Within r²SCAN, from the Fermi surface, cubic NaO$_{3}$W is found to have a ⟨ħω_p⟩ of 5.42 eV. AsBaIr [P6$_{3}$/mmc] was studied in r²SCAN+rVV10, from the Fermi surface, where its ⟨ħω_p⟩ equals 4.46 eV. Within r²SCAN+rVV10, from the Fermi surface, La3Ac3B2N7 [Cm] is found to have a ⟨ħω_p⟩ of 1.75 eV. Within r²SCAN+rVV10, from the Fermi surface, TcP2 [Pnnm] is found to have a ⟨ħω_p⟩ of 3.45 eV. Within r²SCAN, from the Fermi surface, Rh$_{5}$Zr$_{3}$ [Cmcm] is found to have a ⟨ħω_p⟩ of 2.71 eV. Ge$_{8}$Rh$_{3}$Ru$_{3}$ [I$\bar{4}$] was studied in r²SCAN, from the Fermi surface, where its ⟨ħω_p⟩ equals 1.94 eV. Within r²SCAN, from the Fermi surface, BaHgSi [P6$_{3}$/mmc] is found to have a ⟨ħω_p⟩ of 1.83 eV. IrSnY [P$\bar{6}$2m] was studied in r²SCAN+rVV10, from the Fermi surface, where its ⟨ħω_p⟩ equals 3.37 eV. Within r²SCAN+rVV10, from the Fermi surface, Ca3BiF4 [P4/mmm] is found to have a ⟨ħω_p⟩ of 4.22 eV. Within r²SCAN, from the Fermi surface, Nb5Sb4 [I4/m] is found to have a ⟨ħω_p⟩ of 2.68 eV. Within PBE, from the Fermi surface, Ni$_{2}$ScSi$_{2}$ [I4/mmm] is found to have a ⟨ħω_p⟩ of 4.92 eV. Within r²SCAN, from the Fermi surface, Y3Pd2Si3 [Cmcm] is found to have a ⟨ħω_p⟩ of 2.58 eV. Y3Ge3Si2 [P-62m] was studied in r²SCAN, from the Fermi surface, where its ⟨ħω_p⟩ equals 3.57 eV. Within r²SCAN, from the Fermi surface, H$_{4}$MgSc [R$\bar{3}$m] is found to have a ⟨ħω_p⟩ of 3.86 eV. Within r²SCAN+rVV10, from the Fermi surface, Ca$_{4}$In$_{2}$N [I4$_{1}$/amd] is found to have a ⟨ħω_p⟩ of 2.55 eV. Within r²SCAN, from the Fermi surface, NNiZr$_{2}$ [Cmcm] is found to have a ⟨ħω_p⟩ of 3.90 eV. Within r²SCAN, from the Fermi surface, D022 NbPd$_{3}$ [I4/mmm] is found to have a ⟨ħω_p⟩ of 4.53 eV. tantalum disulfide [C2/m] was studied in r²SCAN, from the Fermi surface, where its ⟨ħω_p⟩ equals 2.60 eV. In experiments on TaS2 (P63/mmc), the plasma energy is 2.98 eV (single crystal, in the basal plane, in-plane reflectivity). Within r²SCAN, from the Fermi surface, Ga$_{2}$PdTh [Cmcm] is found to have a ⟨ħω_p⟩ of 3.10 eV. Bi$_{6}$BrNi [Cm] was studied in r²SCAN+rVV10, from the Fermi surface, where its ⟨ħω_p⟩ equals 2.23 eV. FeSi-type AlPt was studied in r²SCAN, from the Fermi surface, where its ⟨ħω_p⟩ equals 2.91 eV. Within r²SCAN+rVV10, from the Fermi surface, CaTl3O [P4/mmm] is found to have a ⟨ħω_p⟩ of 6.39 eV. Within r²SCAN, from the Fermi surface, Heusler MnRu$_{2}$Si is found to have a ⟨ħω_p⟩ of 3.88 eV. Within r²SCAN+rVV10, from the Fermi surface, NPdTi$_{3}$ [I4/mcm] is found to have a ⟨ħω_p⟩ of 2.48 eV.